DFT results

DFT-r2SCAN gives the (11-20) surface of CaAgAs in P63/mmc (6.6 Å film) an electron affinity of 4.18 eV.
HSE06@PBE predicts that an ultrathin sheet of ordered Sb2Se1.5Te1.5 in Cm, monoclinic (1 ML) (remark: doubtful) has an electron affinity of 4.42 eV.
DFT-HSE06 predicts that an ultrathin sheet of antimony telluride (Sb2Te3) in R-3m, rhombohedral (1 ML) has an electron affinity of 4.09 eV.
vdW-DF-cx gives a film with its surfaces parallel to the (10-10) planes of gallium nitride (GaN) (about 11 Å thick, with scandium in place of the outermost gallium) an electron affinity of 1.66 eV.
PBE0@PBE predicts that the (100) facet of Cd2 S2 Se1 Zn1 in I-4m2, tetragonal (8.1 Å thick) has an electron affinity of 3.54 eV.
PBE+D3(BJ) predicts that an ultrathin sheet of Bi1 C1 Ga1 S1 in R3m, rhombohedral (2 monolayers) (remark: doubtful) has an electron affinity of 5.86 eV.
DFT (LDA) gives the (11-20) facet of ordered Li2S0.5Se0.5 in R-3m, rhombohedral (4.2 Å thick) an electron affinity of 2.25 eV.
PBE+D3(BJ) gives an ultrathin sheet of CIPSe (CuInP2Se6) in P-31c, trigonal (1 ML) an electron affinity of 4.38 eV.
DFT-PBEsol gives the (001) facet of B1 Rb1 Se3 in P2_1/c, monoclinic (8.9 Å thick) an electron affinity of 2.98 eV.
PBE0@PBE predicts that the (001) surface of MgF2 in Pa-3 (10.0 Å film) has an electron affinity of 2.05 eV.
HSE06@PBE gives the (11-20) surface of Pb2SSe in P3m1 (7.6 Å film) an electron affinity of 2.90 eV.
DFT-HSE06 predicts that a sheet of ScCl3 in R-3 (3 layers) has an electron affinity of 3.67 eV.
DFT-HSE06 gives the (010) facet of strontianite (strontium carbonate) (10.3 Å thick) an electron affinity of 2.08 eV.
revPBE predicts that the (10-10) surface of wurtzite AlAs in P63mc (17.4 Å film) has an electron affinity of 3.53 eV. Measurements on AlAs (F-43m) find an electron affinity of 3.5 eV (300 K).
DFT-r2SCAN gives the (100) surface of SiGe5 in I-4m2 (6.0 Å film, hydrogen-capped) an electron affinity of 3.04 eV.
DFT-PBE predicts that the (11-20) facet of wurtzite magnesium telluride (4.6 Å thick) has an electron affinity of 3.02 eV.
DFT-r2SCAN predicts that a film with its surfaces parallel to the (11-20) planes of cesium magnesium chloride (CsMgCl3) (~7 Å thick, indexed on the ordered crystal's axes) has an electron affinity of 1.49 eV.
DFT-PBE predicts that the (11-20) facet of B1 Li1 Se2 in P3m1, trigonal (8.8 Å thick) has an electron affinity of 3.14 eV.
RPBE gives the (11-20) facet of Al1 As1 Bi1 In1 in R3m, rhombohedral (15.6 Å thick) an electron affinity of 3.89 eV.
DFT-r2SCAN gives the (11-20) surface of Li2SnN2 in P-3m1 (9.8 Å film) an electron affinity of 3.40 eV.
DFT-HSE06 gives a sheet of TiS2 in P63/mmc (1 layer) an electron affinity of 5.69 eV.
DFT-PBEsol gives the (001) surface of Ruddlesden-Popper Sr2TiO4 in I4/mmm (12.5 Å film) an electron affinity of 2.09 eV.
DFT-PBEsol predicts that the (11-20) facet of N2 Ta1 W1 in P3m1, trigonal (6.1 Å thick) has an electron affinity of 3.91 eV.
DFT-PBEsol predicts that the (101) facet of Bi1 Br1 O4 Sc2 in P4/mmm, tetragonal (10.8 Å thick) has an electron affinity of 2.94 eV.
PBEsol+D3(BJ) predicts that an ultrathin sheet of F1 H3 O1 in Pnma, orthorhombic (2 monolayers) has an electron affinity of 1.88 eV.
DFT (LDA) predicts that an ultrathin sheet of Ag2 Cl6 Re1 in R-3, rhombohedral (2 monolayers) has an electron affinity of 5.88 eV.
revPBE predicts that a film with its surfaces parallel to the (11-20) planes of ordered Mg0.5Zn0.5Se (about 8 Å thick, with tellurium in place of the outermost selenium) has an electron affinity of 3.34 eV.
DFT-PBE predicts that the (11-20) surface of SnGe5 in P3m1 (4.2 Å film, hydrogen-capped) has an electron affinity of 3.37 eV.
PBE+U predicts that the (010) facet of ordered Hf0.5Ti0.5O2 in P2_12_12, orthorhombic (7.6 Å thick) has an electron affinity of 3.41 eV.
DFT-PBEsol predicts that the (110) facet of anatase titanium dioxide in I4_1/amd, tetragonal (8.0 Å thick) has an electron affinity of 4.38 eV. In experiments on TiO2 (anatase, I41/amd), the electron affinity is 4.1 eV (conduction band minimum relative to vacuum).
DFT-r2SCAN predicts that an ultrathin sheet of ordered W0.5Mo0.5Se2 has an electron affinity of 3.73 eV.
DFT-r2SCAN predicts that the (110) facet of rock-salt sodium bromide in Fm-3m, cubic (8.4 Å thick) has an electron affinity of 1.86 eV. In experiments on NaBr (Fm-3m), the electron affinity is 0.4 eV (experimental parameter quoted from the review by Poole et al.).